Computed values

Cd$_{2}$Hg$_{2}$Zn$_{4}$P$_{4}$BrCl$_{3}$ [Fmm2]
functional: PET-OMAD-S (machine-learned potential)
bulk modulus B: 37 GPa

δ-gallium monoselenide
functional: r2SCAN+D3(BJ)
calculated direct band gap: 1.432 eV
expt.: GaSe (P63mc): band gap = 3.5 eV (film, 1 layer, 77 K, scanning tunnelling spectroscopy)

ordered Ga$_{0.5}$Al$_{0.5}$N [P3m1]
functional: PBE0@PBE
calculated bandgap: 4.64 eV

orthorhombic NiGe [Pnma], (001) surface, 8.6 Å film
functional: MACE-MPA-0 (machine-learned potential)
surface energy: 1.24 J/m2

EuF2 [Fm-3m], (111) surface, 13.3 Å film
functional: DFT-PBEsol
calculated bandgap: 0.00 eV

zinc-blende AlP [F-43m], (110) surface, 9.7 Å film
functional: DFT-PBE
ionisation energy: 5.71 eV

HgSiN$_{2}$(11$\bar{2}$0) surface [P3m1], 6.3 Å thick film
functional: DFT (LDA)
remark: doubtful: it includes the strain energy of another functional's geometry
surface energy: 0.59 J/m2

Cu3Au-type NaPb$_{3}$, indium-for-lead substitution, doped with 8.33% indium
functional: DFT-PBEsol
a: 4.836 Å
doped-site bond distance d$_{avg}$, averaged over the 12 nearest neighbours: 3.402 Å
lattice volume change on a per-atom basis: -0.850 %

MgPbO$_{2}$ [P4mm]
functional: DFT (LDA)
remark: doubtful: it includes the strain energy of another functional's geometry
formation enthalpy: -1.93 eV atom⁻¹

SnSi2 [I41/amd], (110) surface, 3.5 Å film
functional: DFT (LDA)
density of states within about 0.2 eV of the Fermi energy: 0.546 states/eV per atom

ordered ThAs$_{0.25}$P$_{0.75}$ [Im$\bar{3}$m], silicon-for-arsenic substitution, 1-in-4 replacement
functional: DFT-r2SCAN
substitution energy: 1.82 eV

TiSnSi$_{2}$O$_{8}$ [P3m1]
functional: MACE-MPA-0 (machine-learned potential)
formation enthalpy: -2.60 eV atom⁻¹

Zn2NCl [P3m1], sheet, 1 layer
functional: DFT (LDA)
remark: doubtful
electron affinity χ: 3.91 eV

Li$_{4}$SrN$_{2}$(110) surface [I4$_{1}$/amd], 6.7 Å thick film
functional: SCAN
remark: doubtful: it includes the strain energy of another functional's geometry
surface energy: 1.54 J/m2

GeSb$_{2}$Se$_{2}$Te$_{2}$(10$\bar{1}$1) surface [R$\bar{3}$m], 3.5 Å thick film
functional: DFT-PBEsol
surface energy: 0.42 J/m2

BaSiN$_{2}$(001) surface [Cmce], 3.8 Å thick film
functional: DFT-PBE
calculated direct band gap: 1.252 eV
expt.: bulk BaSiN2 (Cmce): optical gap = 4.1 eV (roughly, at an unstated temperature)

Cu3Au-type NbIr$_{3}$
functional: DFT-PBE
formation enthalpy: -0.61 eV atom⁻¹

stishovite (silicon(IV) oxide) [P4$_{2}$/mnm], (100) slab, 16.9 Å thick film
functional: GLLB-SC
calculated direct band gap: 8.108 eV
expt.: bulk SiO2 (P42/mnm): optical gap = 8.75 eV (single crystal, 290 K, optical absorption threshold)

HfSSe [P3m1], sheet, 2 layers
functional: GLLB-SC
calculated bandgap: 1.40 eV

Ba2YRuO6 [Fm-3m], Ca substituting for Y, 1 in 4
functional: DFT-PBEsol
remark: doubtful: the moment doesn't fit the electron count, so bands are partly filled on this k-mesh
total spin magnetic moment of the cell: 8.028 μ_B
maximum spin magnetic moment on a single atom: 1.571 μ_B

SnTiS$_{4}$ [P$\bar{3}$m1], vanadium-for-titanium substitution, 1-in-4 replacement
functional: PBE+D3(BJ)
remark: doubtful
total spin magnetic moment of the cell: 1.003 μ_B

ordered InP$_{0.5}$As$_{0.5}$(11$\bar{2}$0) surface [R$\bar{3}$m], 3.9 Å thick film
functional: PET-OMat-S (machine-learned potential)
surface energy: 0.35 J/m2

HgZn2Sn3P6 [P-4m2], neutral Sn vacancy (site 2 of 2), 24-atom cell
functional: DFT-PBEsol
calculated HOMO-LUMO gap: 0.000 eV

rock-salt ScN [Fm-3m], (001) surface, 8.9 Å film
functional: DFT-r2SCAN
ionisation energy: 3.64 eV

AlN [F-43m], (110) surface, 10.8 Å film
functional: DFT-r2SCAN
remark: doubtful: it includes the strain energy of another functional's geometry
surface energy: 2.53 J/m2

ordered Zr$_{0.5}$Ti$_{0.5}$Si(100) surface [Pmn2$_{1}$], 3.7 Å thick film
functional: r2SCAN+SOC
vacuum work function: 4.05 eV

VCoSi [F-43m], (110) surface, 11.5 Å film
functional: DFT-r2SCAN
remark: doubtful: it includes the strain energy of another functional's geometry
surface energy: 2.92 J/m2

Ge3Si3N8 [Cc]
functional: SevenNet-0 (machine-learned potential)
bulk modulus B: 182 GPa

tungsten(IV) sulfide (WS$_{2}$), neutral tungsten-site vacancy in a sheet, supercell of 36 atoms
functional: DFT (LDA)
ionisation energy: 5.73 eV

CoAuInBi(010) surface [Pmn2$_{1}$], 21.3 Å thick film
functional: DFT-PBEsol
density of states within about 0.2 eV of the Fermi energy: 0.691 states/eV per atom
spin polarisation in the vicinity of the Fermi level: -5.58 %
maximum spin magnetic moment on a single atom: 0.768 μ_B

MgZnAl$_{4}$O$_{8}$ [Cm]
functional: mBJ
calculated widest band gap in the vicinity of the Fermi level: 4.744 eV
calculated HOMO-LUMO gap: 4.744 eV

Ti$_{2}$Pt$_{2}$AlP [R3m], iridium-for-platinum substitution (next to 1 Al, 3 P and 4 Ti), 1-in-8 replacement
functional: PET-OMat-S (machine-learned potential)
substitution energy: 0.02 eV